Task: estimate the HSE06 result for CoIr3Sb4Te4 (space group R3, No. 146) (under biaxial strain of +2.4% in the (0001) plane, other dimensions fixed) (remark: without LO-TO splitting).
Answer: maximum zone-center phonon frequency (no LO-TO splitting) 229 1/cm

Task: estimate the HSE06+D3(BJ) result for TiSn3Se8 (space group P2/m, No. 10) (under uniaxial strain of +3.6% in the [100] direction).
Answer: calculated band gap 0.00 eV

Q: What does HSE06 give for ZrAlZn (space group I4mm, No. 107)?
A: The density of electronic states g(E) within roughly 0.2 eV on either side of the Fermi level is 0.430 states/eV per atom, the average vF is 5.825 10⁵ m/s, the Voigt–Reuss–Hill shear modulus is 39.89 GPa, the aggregate Young's modulus Y (VRH) is 105.7 GPa, the C11 is 166.1 GPa and the C12 is 65.50 GPa.

Task: estimate the HSE06 result for YIrNiP2 (space group I-4m2).
Answer: density of electronic states g(E) within roughly 0.2 eV on either side of the Fermi level 0.422 states/eV per atom, C11 257.2 GPa, C12 85.58 GPa, C13 150.6 GPa, C33 304.3 GPa and C44 87.75 GPa

Task: estimate the HSE06 result for MgRhZn (space group P-62m, No. 189) (remark: doubtful: it includes the strain energy of another functional's geometry).
Answer: formation energy -0.43 eV/atom

Task: estimate the HSE06 result for Ga2Te3 (digallium tritelluride) (space group I4_1md, No. 109).
Answer: calculated Eg^dir 1.890 eV

Task: estimate the r2SCAN result for YCuSe2 (space group R-3m, No. 166).
Answer: lowest zone-centre optic mode frequency (negative when imaginary) 60.91 1/cm, ⟨ε∞⟩ 5.660, long-wavelength refractive index n∞ averaged over polarisation directions 2.379 and linear birefringence (e-ray index minus o-ray index) 0.165

Q: What does HSE06 give for TaWSi2As2 (space group P4mm, No. 99)?
A: The formation energy is -0.37 eV/atom.

Q: What does HSE06 give for NaBiSTe (space group R3m, No. 160)?
A: The formation energy is -0.68 eV/atom.

Q: What does PET-OMat-S (machine-learned potential) give for ordered In0.2Ga0.4Al0.4Sb (space group Cm, No. 8) (remark: without LO-TO splitting)?
A: The maximum zone-center phonon frequency (no LO-TO splitting) is 301 1/cm.

Q: What does PBEsol give for BAl3AsSb3 (space group R3m, No. 160)?
A: The volume per atom is 24.7 Å³/atom.

Q: What does PBEsol+SOC give for HfCrC (space group P3m1)?
A: The density of electronic states g(E) within roughly 0.2 eV on either side of the Fermi level is 0.938 states/eV per atom, the highest spin moment of any atom is 1.000 Bohr magnetons and the maximum magnitude of the site-projected orbital moment is 0.009 Bohr magnetons.

Q: What does HSE06 give for Rb3RhH6 (space group Fm-3m)?
A: The calculated band gap is 4.56 eV.

Task: estimate the PBEsol result for ordered NaMgAs0.5Sb0.5 (space group P4mm, No. 99).
Answer: mh* (harmonic average over directions) 0.432 mₑ, Voigt–Reuss–Hill shear modulus 18.35 GPa, aggregate Young's modulus Y (VRH) 46.11 GPa, C11 70.85 GPa and C12 6.64 GPa

Task: estimate the PET-OMAD-S (machine-learned potential) result for PbGe2Si2 (space group Imm2, No. 44).
Answer: lowest zone-centre optic mode frequency (negative when imaginary) 31.77 1/cm

Task: estimate the HSE06 result for TiTaIr2 (space group Pm, No. 6) (same cell size and shape as ZrTaIr2).
Answer: density of electronic states g(E) within roughly 0.2 eV on either side of the Fermi level 0.552 states/eV per atom and average vF 3.711 10⁵ m/s

Q: What does PET-OMAD-S (machine-learned potential) give for Hf2GaC (space group R3m, No. 160)?
A: The incompressibility is 130 GPa.

Q: What does optB88-vdW give for Hf2SnS3Se3 (space group P3m1)?
A: The calculated band gap is 0.25 eV.

Q: What does PBEsol give for ZrNbAs2 (space group P6_3mc, No. 186)?
A: The density of electronic states g(E) within roughly 0.2 eV on either side of the Fermi level is 0.527 states/eV per atom, the Voigt–Reuss–Hill shear modulus is 68.50 GPa, the aggregate Young's modulus Y (VRH) is 177.4 GPa, the C11 is 194.8 GPa, the C12 is 101.1 GPa and the C13 is 124.6 GPa.

Q: What does r2SCAN give for ZrO2 (space group Pca21) (+1.2% shear strain between [001] and [010])?
A: The lowest zone-centre optic mode frequency (negative when imaginary) is 120.7 1/cm, the ⟨ε∞⟩ is 5.038 and the long-wavelength refractive index n∞ averaged over polarisation directions is 2.245.
When unstrained ZrO2 (phase not stated) is measured, the refractive index is 2.1 (at 633 nm). When unstrained ZrO2 (tetragonal, P42/nmc) is measured, the electronic permittivity is 4.9 (average over directions).

Task: estimate the rSCAN result for Fr2K2OBrCl (space group I4mm, No. 107).
Answer: volume per atom 35.6 Å³/atom

Task: estimate the r2SCAN result for SiSe2 (silicon diselenide) (space group I-42d, No. 122) (external pressure of 6 GPa).
Answer: volume change -15.86 %

Task: estimate the r2SCAN result for TiVGe (space group P-62m).
Answer: density of electronic states g(E) within roughly 0.2 eV on either side of the Fermi level 0.689 states/eV per atom, degree of spin polarisation around EF 9.32 %, highest spin moment of any atom 1.520 Bohr magnetons and energy per atom referenced to the P4/nmm structure 77.76 meV/atom

Task: estimate the HSE12s result for Cs2AgF5 (space group P4/mmm, No. 123) (remark: doubtful).
Answer: conduction-band effective mass 2.89 mₑ

Task: estimate the r2SCAN result for LiBiS2 (space group R-3m) (-0.75% biaxial strain in the (0001) plane).
Answer: cell length a 3.928 Å, c lattice constant 19.02 Å, density ρ 5.489 g/cc, mean NN distance 2.743 Å, shortest S nearest-neighbour distance 2.718 Å and maximum first-shell bond length around sulfur 2.818 Å

Q: What does PET-MAD-S 1.6 (machine-learned potential) give for Ca2TeF2 (space group I4/mmm)?
A: The formation energy is -3.32 eV/atom.

Q: What does LDA give for Ba2LaRuO6 (space group R-3, No. 148) (-1.5% isotropic strain within the (0001) plane) (remark: not the ground state)?
A: The highest spin moment of any atom is 1.838 Bohr magnetons.
When unstrained Ba2LaRuO6 (P-1) is measured, the ordered moment is 1.96 μB (powder, for Ru, neutron diffraction).

Task: estimate the PET-OMat-S (machine-learned potential) result for Ni5SiP (space group P4/mmm, No. 123).
Answer: lowest zone-centre optic mode frequency (negative when imaginary) 144.0 1/cm

Q: What does r2SCAN+SOC give for ordered Mg0.5Hg0.5Se (space group P-4m2, No. 115) (+3.6% isotropic strain within the (001) plane)?
A: The calculated Eg^dir is 0.901 eV.

Task: estimate the LDA result for Sn3HgPb2S6 (space group P-31m, No. 162).
Answer: volume per atom 23.8 Å³/atom

Task: estimate the ωB97X result for ordered SrSe0.75Te0.25 (space group I4/mmm, No. 139).
Answer: calculated Eg^dir 7.174 eV

Task: estimate the MS-B86bl result for TiNi2Al (space group I4/mmm, No. 139).
Answer: density of electronic states g(E) within roughly 0.4 eV on either side of the Fermi level 0.739 states/eV per atom